First-principles data

At the EAM (force field) level, Pt5Cu7 [Cmmm] (lattice fixed to that of Ni5Cu7) shows a G_VRH of 66.54 GPa, a Hill-averaged Young's modulus of 183.8 GPa, a Poisson's ratio νH in the Hill approximation of 0.381, a longitudinal sound velocity vl (polycrystalline) of 4.485 km/s, a transverse sound velocity vt of the polycrystalline aggregate of 1.967 km/s and a Debye temperature from elastic wave velocities of 293.6 K. At the PET-MAD-S 1.6 (machine-learned potential) level, ScZrRuIn [P4mm] shows a G_VRH of 37.71 GPa, a Hill-averaged Young's modulus of 97.79 GPa, an elastic constant C11 of 189.2 GPa, an elastic constant C12 of 34.89 GPa, an elastic constant C13 of 66.44 GPa and an elastic constant C33 of 73.76 GPa. According to MACE-MPA-0 (machine-learned potential), YTiZr6 [P-6m2] has a G_VRH of 34.83 GPa, a Hill-averaged Young's modulus of 91.66 GPa, an elastic constant C11 of 125.2 GPa, an elastic constant C12 of 62.18 GPa, an elastic constant C13 of 56.67 GPa and an elastic constant C33 of 146.1 GPa. At the PET-OMat-S (machine-learned potential) level, ZrTiMn2Cu8Ga4 [I4/mmm] shows a G_VRH of 37.04 GPa, a Hill-averaged Young's modulus of 100.9 GPa, an elastic constant C11 of 139.8 GPa, an elastic constant C12 of 114.3 GPa, an elastic constant C13 of 113.8 GPa and an elastic constant C33 of 133.9 GPa. At the PET-OMat-S (machine-learned potential) level, NaLaIn2I6 [R3] shows a G_VRH of 3.83 GPa, a Hill-averaged Young's modulus of 10.29 GPa, an elastic constant C11 of 16.78 GPa, an elastic constant C12 of 9.95 GPa, an elastic constant C13 of 8.29 GPa and an elastic constant C33 of 13.21 GPa. According to PET-OMAD-S (machine-learned potential), In3Ga4AlN8 [Pm] has a G_VRH of 75.19 GPa, a Hill-averaged Young's modulus of 194.8 GPa, a Poisson's ratio νH in the Hill approximation of 0.295, a HV (empirical estimate) of 11.35 GPa, a longitudinal sound velocity vl (polycrystalline) of 6.461 km/s and a transverse sound velocity vt of the polycrystalline aggregate of 3.482 km/s. At the PET-OMat-S (machine-learned potential) level, VHf2NbO8 [Cmm2] shows a G_VRH of 83.03 GPa, a Hill-averaged Young's modulus of 219.0 GPa, a Poisson's ratio νH in the Hill approximation of 0.319, a longitudinal sound velocity vl (polycrystalline) of 6.613 km/s, a transverse sound velocity vt of the polycrystalline aggregate of 3.412 km/s and a Debye temperature from elastic wave velocities of 494.0 K. At the SevenNet-l3i5 (machine-learned potential) level, CrMnCo4Al2 [P4/mmm] shows a G_VRH of 48.48 GPa, a Hill-averaged Young's modulus of 135.3 GPa, an elastic constant C11 of 325.7 GPa, an elastic constant C12 of 109.2 GPa, an elastic constant C13 of 209.2 GPa and an elastic constant C33 of 228.0 GPa. At the EAM (force field) level, PtFe [R-3m] shows a G_VRH of 49.61 GPa, a Hill-averaged Young's modulus of 137.7 GPa, an elastic constant C11 of 313.7 GPa, an elastic constant C12 of 173.5 GPa, an elastic constant C13 of 139.1 GPa and an elastic constant C33 of 312.2 GPa. As measured, PtFe (P4/mmm) has a shear modulus of 90.5 GPa (293 K, electromagnetic acoustic resonance) and a Young's modulus of 237.2 GPa (293 K, electromagnetic acoustic resonance). According to r²SCAN, BaPbF6 [R-3] has a G_VRH of 24.53 GPa, a Hill-averaged Young's modulus of 62.14 GPa, an elastic constant C11 of 85.16 GPa, an elastic constant C12 of 25.13 GPa and an elastic constant C13 of 15.90 GPa. According to PET-OMAD-S (machine-learned potential), AlB5N3P3 [Cm] has a G_VRH of 137.4 GPa, a Hill-averaged Young's modulus of 327.6 GPa, a Poisson's ratio νH in the Hill approximation of 0.192, a longitudinal sound velocity vl (polycrystalline) of 10.59 km/s, a transverse sound velocity vt of the polycrystalline aggregate of 6.537 km/s and a Debye temperature from elastic wave velocities of 1021 K. According to rigid-ion Morse (force field), BaSiO3 [R-3m] has a G_VRH of 64.65 GPa, a Hill-averaged Young's modulus of 168.2 GPa, an elastic constant C11 of 227.8 GPa, an elastic constant C12 of 107.7 GPa, an elastic constant C13 of 52.65 GPa and an elastic constant C33 of 397.0 GPa.